DFT results

With GGA-PBEsol, we obtain for BiS3Sc (space group R3c) (+1% isotropic strain within the (0001) plane) (remark: doubtful: two programs disagree under PBEsol) a reciprocal of the direction-averaged inverse hole effective mass of 0.955 mₑ. Calculations on CoCuIrTi (space group P4222) (in the unit cell of TiCoIrAl) with PBEsol+DMFT yield a largest paramagnetic-state d-shell local moment at long times of 0.586 μB, a max. d-shell μ_inst of 1.578 μB and a quasiparticle mass enhancement factor m*/mb of 1.655. With PET-MAD-S 1.6 (machine-learned potential), we obtain for Bi2GeTe4 (space group I-4m2) a cell volume per atom of 33.7 Å³ per atom. In experiments on Bi2GeTe4 (R-3m), the volume is 29.61 Å³/atom (diffraction). With PET-OMat-S (machine-learned potential), we obtain for AuCuPd2Zn (space group Cmcm) a heat of formation of -0.30 eV atom⁻¹. With r2SCAN meta-GGA, we obtain for CdO7Si2Zr (space group C2) (-3% uniaxial strain parallel to [100]) a reciprocal of the direction-averaged inverse hole effective mass of 2.264 mₑ, a total energy per atom referenced to zero strain of 7.134 meV per atom and a tension-positive uniaxial stress of -5.979 GPa. Calculations on MnHgF2 (space group C2/m) with GGA-PBEsol yield a lattice parameter along the a axis of 15.89 angstrom, a unit-cell edge length b of 3.300 angstrom, a lattice parameter c of 5.764 angstrom, a density of 6.513 g/cm^3, an average nearest-neighbor distance ⟨dNN⟩ of 2.424 angstrom and a conventional-cell β of 98.02 deg. With HSE06 hybrid DFT, we obtain for CoNbRu (space group P63/mmc) a compression modulus of 279 GPa. Calculations on Al4Ta2Zr (space group I4/mmm) with r2SCAN meta-GGA yield a reflectance (589 nm) of 51.91 %, a 589 nm refractive index of 3.468, a 193 nm refractive index of 1.946 and an extinction coefficient at 193 nm of 2.657. Calculations on Pb2Sc6SnZn6 (space group C2/m) with DFT-LDA yield a D(E) averaged from about 0.4 eV below to about 0.4 eV above EF of 0.752 states/eV per atom. With WC, we obtain for LaAu4Sn (space group F-43m) a calculated electronic band gap of 0.00 eV. With GGA-PBEsol, we obtain for CoInRe (space group I4mm) (in the unit cell of MnCoIn) a D(E) averaged from about 0.2 eV below to about 0.2 eV above EF of 1.109 states/eV per atom and an average band velocity magnitude at EF of 2.457 10⁵ m/s. Calculations on CoNi5O8 (space group F-43m) (+1% isotropic strain within the (111) plane) with GGA-PBEsol (remark: doubtful) yield a cell volume per atom of 9.4 Å³ per atom.